LaPdGa3 in No. 107 | GGA-PBEsol | formation energy: -0.76 eV per atom
MgZn3Te4 in P-43m, -3% biaxial strain in the (110) plane | r²SCAN | static dielectric constant: 9.5
PtTeCl2 in No. 2 | vdW-DF-cx | volume: 23.5 Å³ per atom
YLu3Zr2P6 in No. 38, under biaxial strain of -0.75% in the (010) plane | GGA-PBEsol | volume: 19.3 Å³ per atom
Y2Cl2I3Br in No. 1, constrained to the Sc2Cl2I3Br lattice | PBE0-1/3 | calculated smallest direct gap: 4.899 eV
V2MoAl in Ama2 | r²SCAN | formation energy: -0.23 eV per atom
TiGeSi2O8 in No. 71 | optB88-vdW | volume: 9.1 Å³ per atom
Au5Si in No. 189 | SOGGA11 | volume: 17.2 Å³ per atom
Al4PAs2Sb in P-42m | PET-OMAD-S (machine-learned potential) | elastic constant C44: 45.57 GPa | Poisson's ratio (Hill average): 0.274 | Vickers hardness (empirical estimate): 5.290 GPa | longitudinal speed of sound in a polycrystal: 5.595 km/s | transverse speed of sound in a polycrystal: 3.120 km/s | elastic Debye temperature: 360.2 K
MgHg2S3 in Cc | GGA-PBEsol | formation energy: -0.60 eV per atom
NbFe4Au in F-43m | HSE | calculated band gap: 0.00 eV
rock-salt YN, [001]–[110] shear strain: +3.6% | HSE | calculated smallest direct gap: 1.450 eV | energy relative to the unstrained cell: 8.006 meV/atom | shear stress: 4.900 GPa; vs experiment: unstrained YN (Fm-3m): smallest direct gap 1.45 eV (powder, optical absorption edge)
Zr2HfGeO8 in No. 82 | PET-OMAD-S (machine-learned potential) | shear modulus (Hill average): 61.60 GPa | Young's modulus (Hill average): 168.2 GPa | highest zone-centre vibration of the computed cell: 730.5 cm⁻¹ | energy of mixing from ZrGeO4 and ZrHfO4 in the I41/a structure: -11.06 meV/atom | Poisson's ratio (Hill average): 0.366
CdHg2Zn2Se5 in No. 160 | SevenNet-0 (machine-learned potential) | volume: 27.7 Å³ per atom
CdZn5Se3Te3 in No. 156 | HSE | calculated band gap: 1.00 eV
rutile SnO2, uniaxial strain ε = -0.8% along [110] | BEEF-vdW | energy relative to the unstrained cell: 0.877 meV/atom | uniaxial stress, positive in tension: -2.441 GPa